DFT results

Within PBEsol, ordered Hf₀.₂₅Zr₀.₇₅GeSb [I4mm] is found to have a ΔHf of -0.65 eV/atom.
Within MS2, Ca₃SSe₂ [P3̄m1] (at p = 1 GPa) is found to have a volume of 24.7 A^3/atom.
CuAgHgGeS₃Te [P1] was studied in PBEsol, where its Hill shear modulus equals 19.87 GPa, its Hill-averaged Young's modulus equals 53.67 GPa, its largest normal-mode wavenumber at the simulation cell's Brillouin-zone center equals 350.8 cm-1, its energy relative to the composition-weighted average of Ag₂HgGeS₃Te and Cu₂HgGeS₃Te in their Cm forms equals -0.951 meV atom⁻¹, its νH equals 0.350 and its longitudinal sound velocity vl (polycrystalline) equals 3.763 km s⁻¹.
GeInSbSe [P3m1] was studied in r²SCAN+D3(BJ), where its volume equals 29.6 A^3/atom.
Within LDA+U, Sr₂MnSnO₆ [I4/m] (-1.2% equibiaxial strain in (001)) is found to have a largest single-site spin moment (m_max) of 2.821 μB.
ScCo₃B₂ [P6/mmm] (+2% [112̄0] uniaxial strain) was studied in PBEsol (remark: without LO-TO splitting), where its maximum zone-center phonon frequency (no LO-TO splitting) equals 683 cm-1.
Within AM05, MgLaNi₂Bi₂ [P3̄m1] is found to have a density of states N(E) averaged over approximately EF ± 0.2 eV of 0.574 states/eV per atom.
Within r²SCAN-L, NaAlSe₂ [I4̄2d] is found to have a ΔHf of -1.18 eV/atom.
δ-Al₃Ni₂ (+1.5% shear, axes [0001] and [112̄0]) was studied in HSE06 (remark: without LO-TO splitting), where its maximum zone-center phonon frequency (no LO-TO splitting) equals 378 cm-1.
Ba₂GeSe₄ [Ama2] (-1.6% equibiaxial strain in (001)) was studied in PBEsol, where its static k value equals 12.0.
Mg5InGa [P4/mmm] was studied in HSE06 (remark: doubtful: the k-mesh, or the interpolation on it, may be too coarse), where its density of states N(E) averaged over approximately EF ± 0.2 eV equals 0.273 states/eV per atom.
Within r²SCAN+rVV10, ordered In₁.₅Ga₀.₅NAs [Amm2] (remark: doubtful: it includes the strain energy of another functional's geometry) is found to have a ΔHf of -0.07 eV/atom.
Ti₄Al₃ [P6/mmm] was studied in r2SCAN (remark: without LO-TO splitting), where its maximum zone-center phonon frequency (no LO-TO splitting) equals 502 cm-1.
Within TM, In₃Ga₂Al₂As₇ [I4̄m2] (remark: doubtful: the cell isn't fully relaxed) is found to have a volume of 24.8 A^3/atom.
Within PET-OMat-S (machine-learned potential), CaCuAl [I4/mmm] is found to have an incompressibility of 47 GPa.
ZrSn₂ [Cmcm] was studied in MACE-MPA-0 (machine-learned potential), where its ΔHf equals -0.42 eV/atom.
ordered Fr₃SeI₀.₅Br₀.₅ [P6̄m2] (+2% equibiaxial strain in (0001)) was studied in PBEsol, where its computed min. direct gap equals 1.320 eV.
V4ZnSnC2 [P-6m2] was studied in PET-MAD-S 1.6 (machine-learned potential) (remark: without LO-TO splitting), where its maximum zone-center phonon frequency (no LO-TO splitting) equals 665 cm-1.
Pd₅Ni [P4/mmm] was studied in BEEF-vdW, where its elastic constant C13 equals 129.6 GPa, its elastic constant C33 equals 183.5 GPa, its elastic constant C44 equals 79.61 GPa, its largest single-site spin moment (m_max) equals 0.935 μB, its νH equals 0.336 and its longitudinal sound velocity vl (polycrystalline) equals 4.498 km s⁻¹.
Within SCAN+rVV10, SiSH₂ [Cm] is found to have a computed min. direct gap of 2.629 eV.
Within MACE-MPA-0 (machine-learned potential), CeSH [P6₃/mmc] is found to have a volume of 16.4 A^3/atom.
YCuZn [C2/m] was studied in r²SCAN+rVV10, where its volume equals 18.3 A^3/atom.
ordered Ba₀.₅Ca₀.₅AuAg [P3̄m1] was studied in r2SCAN, where its resistivity ρ at 300 K equals 16.2 μΩ-cm.
rhombohedral NiF₃ [R3̄c] was studied in r2SCAN, where its largest single-site spin moment (m_max) equals 0.960 μB.
GeSe₂O₆ [P2₁/c] (+1% equibiaxial strain in (100)) was studied in PBEsol, where its static k value equals 8.3.
Within r²SCAN+rVV10, SnTiMoS5Se [Cm] is found to have an average distance between Ti and its 6 nearest neighbours of 2.444 angstrom and an average distance between Mo and its 6 nearest neighbours of 2.451 angstrom.
Within LDA, Sr₂CuIn₃ [Cm] is found to have a computed Eg of 0.00 eV.
Ta2NbRu [Fm-3m] was studied in LDA+SOC, where its density of states N(E) averaged over approximately EF ± 0.2 eV equals 0.620 states/eV per atom and its ⟨vF⟩ equals 4.901 10⁵ m/s.
Within r2SCAN, ordered In₀.₂Al₀.₈P₀.₆As₀.₄ [Imm2] (-2.4% equibiaxial strain in (001)) is found to have a computed Eg of 1.63 eV.
Zn₂PtAg [P4/mmm] was studied in r2SCAN, where its mass density equals 12.22 g/cm^3, its mean nearest-neighbour distance equals 2.682 angstrom, its unit cell dimension a equals 4.532 angstrom, its c equals 2.869 angstrom and its Zn-site bond length averaged over the 14 nearest neighbours equals 2.858 angstrom.
When Li3VO4 (Pmn21) is measured, the volume is 10.65 Å³/atom (diffraction). Li3VO4 [C2/m] was studied in r2SCAN, where its volume equals 8.2 A^3/atom.
Mn₄Co₃Ni [P4/mmm] was studied in PBEsol, where its aggregate shear-wave velocity VS equals 3.521 km s⁻¹ and its Debye temperature from elastic wave velocities equals 520.8 K.